Benchmark for MgGa2 (P63/mmc)

Lattice constant a
- measured: 4.343 Å (diffraction)
- calculated, DFT-r2SCAN: 4.291 Å

Lattice constant c
- measured: 6.982 Å (diffraction)
- calculated, DFT-r2SCAN: 6.907 Å

Volume
- measured: 19.01 Å³/atom (diffraction)
- calculated, DFT-PBEsol: 18.35 Å³/atom
- calculated, DFT-PBE: 19.28 Å³/atom
- calculated, rev-vdW-DF2: 19.09 Å³/atom
- calculated, DFT-r2SCAN: 18.37 Å³/atom
- calculated, r2SCAN+SOC: 18.35 Å³/atom
- calculated, PET-OMAD-S (machine-learned potential): 18.35 Å³/atom